Computed values

| Crystal | Symmetry | Case | Functional | Remark | Result | experimental value |
|---|---|---|---|---|---|---|
| BaMg2Cu2 | I4/mmm | - | r2SCAN+SOC | - | ΔH_f -0.01 eV/atom | - |
| NaInS2 | R-3m | - | DFT-LDA | - | calculated lowest direct bandgap 1.829 eV | - |
| Zn4SeSPo2 | I-4 | - | GGA-PBEsol | without LO-TO splitting | highest-frequency Γ mode without LO–TO splitting 286 cm⁻¹ | - |
| MnFeZn4 | P4/mmm | - | r²SCAN | doubtful | lowest zone-center optical phonon frequency (negative if imaginary) 85.98 cm⁻¹ | - |
| MoAl | Cmmm | - | GGA-PBEsol | - | ΔH_f -0.12 eV/atom | - |
| RbCeS2 | R-3m | - | r²SCAN | - | atomic volume 30.1 Å³/atom | volume 29.77 Å³/atom (293 K, diffraction) |
| FeB (iron monoboride) | Cmcm | - | HSE12s | doubtful; without LO-TO splitting | highest-frequency Γ mode without LO–TO splitting 968 cm⁻¹ | - |
| ordered Cs0.2K0.2Na0.6H | Cm | - | r²SCAN | - | calculated VBM–CBM gap 2.97 eV | - |
| Ga2AlNP2 | P3m1 | +1% biaxial strain in the (0001) plane | r²SCAN | without LO-TO splitting | highest-frequency Γ mode without LO–TO splitting 695 cm⁻¹ | - |
| Ru2Co2Ni | P2/m | - | GGA-PBEsol | - | average DOS within approximately ±0.2 eV of the Fermi level 1.277 states/eV per atom; electron spin polarization in an energy window around E_F -26.89 %; largest local magnetic moment (spin contribution) 1.753 μ_B | - |
| In2Ga2TiN5 | R3m | - | HSE | doubtful: it includes the strain energy of another functional's geometry | ΔH_f -0.36 eV/atom | - |
| RuO2 | P42/mnm | - | MACE-MPA-0 (machine-learned potential) | - | ΔH_f -1.17 eV/atom | formation enthalpy -305 kJ/mol, or -1.054 eV/atom |
| stannite Cu2ZnGeS4 | I-42m | - | r2SCAN+SOC | doubtful: it includes the strain energy of another functional's geometry | ΔH_f -0.58 eV/atom | - |
| NaHgI3 | C2/m | - | r²SCAN | - | direction-averaged optical dielectric constant 4.172; orientationally averaged refractive index in the long-wavelength limit 2.042 | - |
| HfZr2C3 | P3m1 | +1.6% biaxial strain in the (0001) plane | HSE | - | calculated VBM–CBM gap 0.90 eV | - |
| ordered Cs0.5K0.5H | R3m | lattice fixed to that of RbKH2 | r²SCAN | - | nearest-neighbor distance averaged over all atoms 2.846 Å; Cs-site bond length averaged over the 6 nearest neighbours 3.027 Å | - |